Simulation summary

With GGA-PBEsol, we obtain for In2AlGa3N6 (P1) a mean electronic relative permittivity of 6.384 and a long-wavelength refractive index (mean over directions) of 2.527.

With GGA-PBE, we obtain for LiBaPdH3 (P63/mmc) a mean electronic relative permittivity of 6.673 and a long-wavelength refractive index (mean over directions) of 2.583.

As measured, ZrSiO4 (phase not stated) has an electronic permittivity of 3.8 (refractive index squared). As measured, ZrSiO4 (zircon, I41/amd) has a refractive index of 1.96 (at 589 nm, average over directions) and a size of the birefringence of 0.053 (at 589 nm). Calculations on zirconium orthosilicate (No. 150) with GGA-PBE yield a mean electronic relative permittivity of 2.507, a long-wavelength refractive index (mean over directions) of 1.583 and a birefringence (extraordinary less ordinary index) of 0.012.

With GGA-PBEsol, we obtain for Sr2TiHfO6 (I4/m) a mean electronic relative permittivity of 5.251, a long-wavelength refractive index (mean over directions) of 2.291 and a birefringence (extraordinary less ordinary index) of 0.020.

Measurements on GeO2 (P42/mnm) find an electronic permittivity of 4.1 (in the basal plane). With GGA-PBEsol, we obtain for GeO2 (P63/mmc) a mean electronic relative permittivity of 2.380.

With GGA-PBE, we obtain for Li4SeS (No. 123) a mean electronic relative permittivity of 4.088, a long-wavelength refractive index (mean over directions) of 2.022 and a birefringence (extraordinary less ordinary index) of 0.001.

Calculations on TiSi2O6 (No. 5) with GGA-PBE yield a mean electronic relative permittivity of 2.828 and a long-wavelength refractive index (mean over directions) of 1.682.

With DFT-LDA, we obtain for Al2PAs (No. 31) (remark: doubtful) a mean electronic relative permittivity of 8.983 and a long-wavelength refractive index (mean over directions) of 2.997.